First-principles data

PtSn2S6, neutral antisite tin on the sulfur sublattice (next to 3 Sn) in a sheet, supercell size: 27 atoms, reference: pure elements by r2SCAN meta-GGA → E_f 3.0 eV
Sc3PdAg2 [P4/mmm] by DFT (PBEsol) (remark: without LO-TO splitting) → ω_max(Γ) 233 cm-1
alpha-PtO2 [P-3m1, No. 164] by HSE12 → calculated Eg 3.4 eV; vs experiment: PtO2 (P-3m1): band gap = 1.8 eV (nanostructure, quoted from Jin et al.)
tetragonal ScYMg [P4/nmm, No. 129], (100) surface, 8.4 Å thick film by SevenNet-l3i5 (machine-learned potential) → specific surface energy 0.8 J m⁻²